Simulation summary

Al3As2PO12 (C2, No. 5) by DFT (PBE) → ρ 2.926 g/cc, mean distance to the closest neighbouring atom 1.667 Å, a-axis length 8.800 Å, unit-cell parameter b 5.154 Å, c lattice constant 11.36 Å, β (conventional cell) 90.34 deg
InAlSb2 (P3m1, No. 156), (11-20)-oriented surface, 6.7 Å film by PET-OMat-S (machine-learned potential) → surface energy σ 0.38 J/m^2
AuCuSb2 (P-3m1), (10-10) surface, 14.8 Å film by DFT (PBEsol) → mean distance to the closest neighbouring atom 2.643 Å, film thickness (nucleus to nucleus) 13.35 Å, shortest interatomic distance 2.596 Å
TiNiSi2 (Pmn2_1, No. 31) by revPBE (remark: doubtful: it includes the strain energy of another functional's geometry) → E_f -0.51 eV atom⁻¹
RbC8 (P6/mmm, No. 191), (10-10)-oriented surface, 12.8 Å film by DFT (LDA) → N(E) within ~0.2 eV of E_F 0.538 states/eV per atom
InGaSe2 (P63mc) by r2SCAN+rVV10 → electron band mass 0.11 m₀
Sc2MnS3 (Immm, No. 71) by PET-OMat-S (machine-learned potential) (remark: not the ground state) → atomic volume 17.5 Å³/atom
ScInN2 (C2/m, No. 12), (010)-oriented surface, 4.9 Å film by DFT (PBEsol) (remark: doubtful: it includes the strain energy of another functional's geometry) → surface energy σ 2.48 J/m^2
RbGa3 (I-4m2) by DFT (PBE) → a-axis length 6.431 Å, c lattice constant 15.24 Å, ρ 4.657 g/cc, mean distance to the closest neighbouring atom 2.853 Å, average bond length from Rb to its 16 closest atoms 3.787 Å [lab value: a = 6.315 Å (single crystal, single-crystal X-ray diffraction)]
ZrWO4 (F222, No. 22) by DFT (PBE) → N(E) within ~0.4 eV of E_F 0.460 states/eV per atom
Hf2V2GeSi (P4mm, No. 99), neutral Vac_Hf defect (13-fold site), 24-atom cell, from the pure elements by WC (remark: doubtful: it includes the strain energy of another functional's geometry) → formation energy E_f 4.65 eV
O3-type NaCrS2, neutral V_Cr defect, 28-atom cell by r2SCAN+rVV10 → total magnetic moment per cell 15 μ_B, max. atomic spin moment m_s 2.632 μ_B
WMo2Si6 (C222, No. 21), (001)-oriented surface, 13.2 Å film by DFT (LDA) → work function φ 4.32 eV
orthorhombic perovskite NaTaO3 (Pnma, No. 62), (001)-oriented surface, 11.1 Å film by DFT (PBE) → ionization potential (IP) 6.26 eV
NaLiAg2Cl4 (Pmm2, No. 25), neutral Ag_Li defect, 32-atom cell, from the pure elements by DFT (r2SCAN) → formation energy E_f 2.73 eV
hcp Cs, (0001)-oriented surface, 4.4 Å film by r2SCAN+D3(BJ) (remark: doubtful: it includes the strain energy of another functional's geometry) → surface energy σ 0.07 J/m^2
FeCoB2 (Amm2, No. 38) by r2SCAN+rVV10 → N(E) within ~0.2 eV of E_F 0.547 states/eV per atom, average band velocity magnitude at E_F 2.217 10⁵ m/s, electron spin polarization in an energy window around E_F -31.19 %, max. atomic spin moment m_s 1.558 μ_B
Cu3In2AlO6 (C2/m, No. 12) by DFT (PBE) (remark: doubtful) → average ε_∞ 5.420
Sc2O3 (R-3c, No. 167) by DFT (PBE) → E_f -3.51 eV atom⁻¹ [lab value: Sc2O3 (Ia-3): formation enthalpy = -455.6 kcal/mol (298 K)]
LiHg3 (P63/mmc), (0001) surface, 4.7 Å film by DFT (LDA) → surface energy σ 0.62 J/m^2
SnSiO4 (I-4, No. 82), (100)-oriented surface, 5.3 Å film by PET-OMAD-S (machine-learned potential) → surface energy σ 0.58 J/m^2
RuIr (P-6m2, No. 187), (11-20)-oriented surface, 5.4 Å film by DFT (PBE) → work function φ 4.79 eV
LaY3N4 (Pm-3m, No. 221) by B3LYP (remark: doubtful: it includes the strain energy of another functional's geometry) → enthalpy of mixing ΔH_mix from the Fm-3m end members LaN and YN 77.68 meV/atom
C15 ZrV2, neutral Vac_V defect, 24-atom cell by DFT (r2SCAN) (remark: doubtful) → N(E) within ~0.4 eV of E_F 1.618 states/eV per atom
Nb2O5 (Pmmn, No. 59), (010)-oriented surface, 19.3 Å film by GLLB-SC → computed direct band gap 3.669 eV [lab value: bulk Nb2O5 (orthorhombic T-phase, Pbam): band gap = 3.42 eV (powder, UV-vis spectroscopy)]
CoNiGeSi (Pmm2, No. 25), (110)-oriented surface, 6.8 Å film by DFT (PBE) → N(E) within ~0.2 eV of E_F 0.683 states/eV per atom
Nb4C2PS (P-6m2), neutral S vacancy, under +2.4% of biaxial strain in the (0001) plane, 32-atom cell, from the pure elements by DFT (r2SCAN) (remark: doubtful: it includes the strain energy of another functional's geometry) → formation energy E_f 2.66 eV
InGaAl2N4 (Pmm2, No. 25), neutral V_Ga defect, 32-atom cell by PBE+D3 → computed max. energy gap near E_F 1.064 eV
D03 Fe3Al, (110)-oriented surface, 8.1 Å film by DFT (PBE) → net magnetization 1.66 Bohr magnetons per atom
alpha-SnSe (Pnma, No. 62), 2D form, 1 layer by DFT (LDA) → ionization potential (IP) 4.64 eV [lab value: SnSe (orthorhombic (GeS-type, Pnma)): ionisation energy = 4.92 eV ((100) face, XPS secondary cut-off)]
ZrVC2 (R-3m), (11-20) surface, 4.7 Å film by DFT (PBEsol) → work function φ 3.88 eV
Ti3HfCN3 (R3m, No. 160), Mo_Ti defect (site 1 of 3), under +4.5% of biaxial strain in the (0001) plane, 1 in 12 by DFT (r2SCAN) (remark: doubtful: it includes the strain energy of another functional's geometry) → substitutional energy 2.85 eV